Ag3Cu3Sn2 (space group Pm) by PET-OMat-S (machine-learned potential) -> cell volume per atom 17.0 Å^3/atom
orthorhombic ordered W0.5Mo0.5 (space group Cmme), +1.6% (001) biaxial strain by EAM (force field) (remark: without LO-TO splitting) -> highest optical phonon frequency at Γ 270 cm⁻¹
cubic Ag1 Fe1 In1 Pd1 (space group F-43m), pressurized to 4 GPa by DFT (PBEsol) -> total density of states (TDOS) at E_F 0.698 states/eV per atom, mean Fermi speed 3.928 10⁵ m/s, degree of spin polarisation around E_F -54.22 %, highest spin moment of any atom 2.982 Bohr magnetons
Hf1 S3, ultrathin sheet, both in-plane lattice constants changed by +2.4% by HSE06 hybrid DFT -> ionization energy 6.58 eV
tetragonal La2 Mg1 O4 (space group I4/mmm), biaxially strained by +1.6% in the (001) plane, cell otherwise fixed by r2SCAN meta-GGA -> calculated lowest direct band-gap energy E_dir 3.080 eV
rhombohedral ordered Cd0.25Hg0.25Zn0.5Te (space group R3m), +2.25% (0001) biaxial strain by Stillinger-Weber (force field) -> strain energy per atom 8.645 meV atom⁻¹, mean biaxial stress (tension positive) 1.954 GPa
rhombohedral C1 Nb2 Si1 (space group R-3m) by PET-MAD-S 1.6 (machine-learned potential) -> isotropic shear modulus μ (Hill approximation) 83.04 GPa, VRH-averaged elastic modulus E 218.4 GPa, c11 287.0 GPa, c12 125.4 GPa, c13 163.2 GPa, c33 303.1 GPa
orthorhombic In1 N6 Sc5 (space group Cmmm) by SevenNet-l3i5 (machine-learned potential) -> isotropic shear modulus μ (Hill approximation) 122.6 GPa, VRH-averaged elastic modulus E 304.5 GPa, isotropic Poisson ratio (VRH) 0.242, longitudinal wave velocity of the polycrystalline aggregate 8.511 km s⁻¹, isotropic aggregate V_S 4.965 km s⁻¹, Debye temperature (elastic) 720.4 K
trigonal Hg1 S3 Te3 Zn5 (space group P3m1), with the lattice vectors of Cd5HgS3Te3 by B3LYP -> calculated E_g 0.81 eV
InAlSb2 (space group P3m1) by r2SCAN meta-GGA (remark: without LO-TO splitting) -> highest optical phonon frequency at Γ 309 cm⁻¹
Ge3Cl8 (space group P21/c) by rSCAN (remark: doubtful) -> CBM effective mass 1.49 m_e
L10 FePt by PET-OMat-S (machine-learned potential) -> cell volume per atom 13.0 Å^3/atom [experiment: volume = 13.80 Å³/atom (diffraction)]
monoclinic Co1 Cu2 O3 (space group P21/m) by r2SCAN meta-GGA -> highest spin moment of any atom 2.650 Bohr magnetons
monoclinic Cd1 O3 Si1 (space group C2/c), pressurized to 2 GPa by MACE-MPA-0 (machine-learned potential) -> cell volume per atom 12.8 Å^3/atom [experiment: Cd1 O3 Si1 (P21/c) at ambient pressure: volume = 12.62 Å³/atom (293 K, diffraction)]
tetragonal ordered InAs0.5P0.5 (space group P-4m2), +2.4% (001) biaxial strain by DFT (PBEsol) -> a 4.331 Å, lattice constant c 5.817 Å, density ρ 5.106 g cm⁻³, average nearest-neighbor distance ⟨d_NN⟩ 2.595 Å, d_min(In–first shell) 2.582 Å, longest In–X distance (X = first-shell neighbor) 2.636 Å
tetragonal Hf2 Na1 O6 Sc1 (space group I-42m) by rSCAN -> calculated lowest direct band-gap energy E_dir 3.560 eV
2H-WSe2 (space group P63/mmc) by GFN1-xTB (tight binding) -> harmonic mean of the directional hole effective masses 0.769 m_e [experiment: WSe2 (single layer, P63/mmc): hole mass = 0.54 m_e (monolayer, film, ARPES)]
monoclinic Mo1 S1 Se1 (space group C2/m) by r2SCAN+D3(BJ) -> a 26.04 Å, b-axis lattice constant 3.235 Å, lattice constant c 5.591 Å, density ρ 5.955 g cm⁻³, average nearest-neighbor distance ⟨d_NN⟩ 2.440 Å, conventional unit-cell parameter β 101.3 °
orthorhombic Ag1 H8 In1 Tl4 (space group Cmmm) by WC -> calculated E_g 0.00 eV
monoclinic Hf1 O8 Si2 Sn1 (space group P2) by DFT (PBE) (remark: doubtful) -> harmonic mean of the directional hole effective masses 2.559 m_e
monoclinic Pt1 Se4 Zr1 (space group P2/c), -1% (100) biaxial strain by PBE+D3(BJ) -> calculated E_g 0.40 eV
As1 Ga1 by GW (G₀W₀@PBE) -> calculated E_g 0.98 eV [experiment: band gap = 1.43 eV (sphalerite, at Γ)]
rhombohedral Cd1 Mn1 S1 Se1 (space group R3m) by DFT (PBEsol) (remark: not the ground state) -> a 3.793 Å, lattice constant c 18.73 Å, density ρ 5.945 g cm⁻³, average nearest-neighbor distance ⟨d_NN⟩ 2.637 Å
orthorhombic Ge1 Si1 Ta1 Ti1 (space group Pmm2), +1.6% (010) biaxial strain by DFT (PBEsol) -> DOS near E_F (about ±0.2 eV) 0.504 states/eV per atom, strain energy per atom 4.562 meV atom⁻¹, mean biaxial stress (tension positive) 2.914 GPa
tetragonal ordered Hf0.5Zr0.5GeO4 (space group I-4), +3% (001) biaxial strain by WC (remark: doubtful) -> harmonic mean of the directional hole effective masses 0.915 m_e
monoclinic Al5 Co1 Cu1 Ir1 Ti2 (space group Pm) by DFT (PBEsol) -> E_f -0.49 eV atom⁻¹
Cu2In2SSe3 (space group C2) by DFT (PBE) -> ⟨d⟩ from the In site to its 4 NNs 2.618 Å
rhombohedral Au1 Cu6 (space group R-3m) by LDA (VWN) -> DOS near E_F (about ±0.2 eV) 0.299 states/eV per atom
MoReTe4 (space group P-6m2), at 3 GPa by rev-vdW-DF2 (remark: doubtful) -> magnetic moment 0.01 μ_B/atom
Ta3SbS10 (space group P4mm) by DFT (PBE) -> cell volume per atom 38.7 Å^3/atom
Pt1 S2, ultrathin sheet by DFT (PBEsol) -> calculated E_g 1.75 eV
AlB2P3 (space group P3m1) by rVV10 -> E_f 0.01 eV atom⁻¹